DFT results

When tetragonal CdNaPTe₄ (I-4) is calculated with DFT-r2SCAN, the V/N is 38 Å^3/atom.
When orthorhombic ZrGe (Cmcm) is calculated with DFT (LDA), the V/N is 18 Å^3/atom.
We ran r²SCAN+SOC on Mg3Pd4In2 (P-3m1) and found that its V/N is 17 Å^3/atom.
When Ti3S3Se2Te (R3) (+3.6% uniaxial strain along [0001]) is calculated with r²SCAN+D3(BJ), the V/N is 22 Å^3/atom.
When monoclinic ordered Ca₂Pd₂Zn₀.₅Hg₀.₅ (C2/m) is calculated with SOGGA, the V/N is 21 Å^3/atom.
When SnGeSi2O8 (Immm) is calculated with DFT (LDA), the V/N is 9 Å^3/atom.
When antiperovskite Ca3NBi (Pm-3m) (at 2 GPa) is calculated with AM05, the V/N is 22 Å^3/atom. In experiments on Ca3NBi (Pm-3m) at ambient pressure, the volume is 23.36 Å³/atom (diffraction).
When HfSn2GeO8 (Immm) is calculated with DFT-r2SCAN, the V/N is 12 Å^3/atom.
When orthorhombic Ir₃Ru₃Cr₂ (Fmmm) is calculated with DFT-r2SCAN (remark: doubtful), the V/N is 14 Å^3/atom.
When cubic GaPdFeMn (F-43m) is calculated with DFT-r2SCAN (remark: doubtful), the V/N is 14 Å^3/atom.
When orthorhombic Bi₂Sr₂O₇ (Imma) is calculated with r²SCAN+D4, the V/N is 15 Å^3/atom.
We ran HSEsol on tetragonal Mo₄TiNb₃ (P4/mmm) and found that its V/N is 16 Å^3/atom.
When hexagonal Ni₅Mn (P-6m2) is calculated with DFT-r2SCAN, the V/N is 11 Å^3/atom.
We ran BEEF-vdW on tetragonal ordered Mg₀.₅Zn₀.₅Se (I-42d) and found that its V/N is 26 Å^3/atom.
We ran DFT-PBEsol on monoclinic GeTiO₄ (Cc) (-1% biaxial strain in the (100) plane) and found that its V/N is 21 Å^3/atom.
We ran PET-OMAD-S (machine-learned potential) on tetragonal Ga₂AgW (P4/mmm) and found that its V/N is 15 Å^3/atom.
When orthorhombic ZnGeO₃ (Amm2) is calculated with AM05+U, the V/N is 14 Å^3/atom.
When CeSnO4 (P4/mmm) (-1.5% biaxial strain in the (001) plane) is calculated with SevenNet-l3i5 (machine-learned potential), the V/N is 12 Å^3/atom.
When monoclinic InZrHfMg (P2/m) is calculated with PET-OMAD-S (machine-learned potential), the V/N is 21 Å^3/atom.
We ran DFT-PBEsol on tetragonal TiZrSi (P4/nmm) and found that its V/N is 17 Å^3/atom.
We ran DFT-r2SCAN on monoclinic ordered MgSi₀.₅Ge₀.₅O₃ (C2/m) and found that its V/N is 9 Å^3/atom.
When TaNb2Au6In3 (Cmmm) is calculated with DFT-PBEsol, the V/N is 18 Å^3/atom.
When trigonal SnTiHfO₆ (P312) is calculated with DFT-PBEsol, the V/N is 11 Å^3/atom.
We ran DFT-HSE06 on tetragonal AlKO₃ (P4mm) and found that its V/N is 14 Å^3/atom.
We ran DFT-HSE06 on monoclinic Ta₂MgO₆ (C2/m) and found that its V/N is 12 Å^3/atom. In experiments on Ta2MgO6 (P42/mnm), the volume is 11.38 Å³/atom (diffraction).
We ran PET-OMAD-S (machine-learned potential) on hexagonal AuCaAs (P6₃mc) and found that its V/N is 22 Å^3/atom.
We ran DFT-r2SCAN on monoclinic La₄Se₃SCl₄ (Pm) and found that its V/N is 25 Å^3/atom.
We ran SG4 on monoclinic AlNiCo₂Ti₂ (P2/m) and found that its V/N is 12 Å^3/atom.
We ran HSEsol on tetragonal MnLiCsTe₂ (I-4m2) (+1.6% biaxial strain in the (001) plane) (remark: not the ground state) and found that its V/N is 32 Å^3/atom.
When rhombohedral ordered In₀.₄Al₀.₆As₀.₂Sb₀.₈ (R3m) is calculated with PET-OMAD-S (machine-learned potential), the V/N is 30 Å^3/atom.
When Mg6SSe2Te3 (Pm) is calculated with HISS, the V/N is 29 Å^3/atom.
We ran GFN1-xTB (tight binding) on monoclinic GeCSi₆ (Pm) and found that its V/N is 19 Å^3/atom.